First-principles data

crystal	space group	system	method	remark	computed E_g [eV]	experiment
gallium tin antimonide GaSnSb	P3̄m1	uniaxially strained by +3% along [11̄00]	optB86b-vdW	-	0.00	-
NaYO₂ (sodium yttrium oxide)	P6₃/mmc	uniaxially strained by +2% along [112̄0]	DFT (LDA)	-	3.98	-
Ca2Co3Au	R-3m	+2% biaxial strain in the (10-10) plane	HISS	-	0.00	-
zinc mercury telluride ZnHg₃Te₄	P4̄3m	-	hybrid DFT (HSE06)	-	0.43	-
GeSi5N8	F-43m	+0.8% uniaxial strain along [111]	DFT (LDA)	-	3.34	-
W-Al compound WAl₃	Pmm2	-	hybrid DFT (HSE06)	-	0.00	-
Ca3Ag	Pm-3m	-	hybrid DFT (HSE06)	-	0.00	-
V-Pt-Ga compound VPtGa₂	P4/mmm	-	hybrid DFT (HSE06)	-	0.00	-
Ga₄AlN₄Sb	R3m	-	DFT (PBEsol)	-	0.00	-
geikielite (magnesium titanate)	R3̄	uniaxially strained by -3% along [0001]	DFT (PBEsol)	-	3.58	unstrained MgTiO3 (geikielite, R-3): band gap 3.7 eV
vanadium zirconium selenide VZr₂Se₆	P3̄1m	-	PBEsol+DMFT	-	0.00	-
MgZnCd2Te4	Cm	+1.5% biaxial strain in the (010) plane	evGW0@PBEsol	-	1.80	-
Al₅NP₄	I4̄	-	DFT (LDA)	-	1.40	-
Au₂ZnSnSe₃S	Cm	-	DFT (PBEsol)	-	0.00	-
Sc-Zr-Pd-Pt compound Sc₂ZrPdPt₂	C2/c	+2% biaxial strain parallel to (001)	hybrid DFT (HSE06)	-	0.00	-
strontium calcium iridium germanide SrCaIr₄Ge₄	Cmmm	+1% biaxial strain parallel to (001)	BEEF-vdW	-	0.00	-
Ti-Ru-Al compound TiRuAl₂	P6̄m2	-	hybrid DFT (HSE06)	-	0.00	-
Ba-Ga compound BaGa	R3̄m	uniaxially strained by -1.5% along [112̄0]	hybrid DFT (HSE06)	-	0.00	-
cesium lutetium oxide CsLuO₂	R3̄m	-	hybrid DFT (HSE06)	-	3.77	-
cubic perovskite cesium calcium bromide	Pm3̄m	uniaxially strained by +1% along [001]	DFT (r2SCAN)	-	5.15	-
HgIn₄Sb₄S	R3m	-	hybrid DFT (HSE06)	-	0.16	-
Ga₆AlAsSb₆	Imm2	-	HISS+SOC	-	1.14	-
Pt-Cu-Al compound PtCu₂Al	Pmm2	-	hybrid DFT (HSE06)	-	0.00	-
Ti2CO	R3m	-	HSE12	-	0.00	-
platinum palladium nickel silicide PtPdNi₂Si₂	P4mm	uniaxially strained by +1.6% along [001]	DFT (PBEsol)	-	0.00	-
ZnAl2SiN4	I-42m	on the lattice of ZnAl2GeN4	DFT (PBEsol)	-	3.20	-
C54 RuAl₂	-	-	DFT (LDA)	doubtful: the gap is so narrow that the bands may be crossed or inverted	0.09	band gap 0.3 eV (polycrystal, 95% dense, Arrhenius fit of resistivity above 500 K)
Zn-Ga-Al compound Zn₂GaAl	C2/m	at 8 gigapascals	mBEEF	-	0.00	-
zinc-blende ZnS	-	uniaxially strained by -1% along [001]	hybrid DFT (HSE06)	-	3.21	unstrained ZnS (sphalerite, F-43m): band gap 3.6 eV
TaRhPb	F-43m	-	DFT (LDA)	-	1.07	-
NiAl2	Cmcm	-	HSE12s	-	0.00	-
In₂GaAlSb₃P	Cm	-	B3PW91	-	0.76	-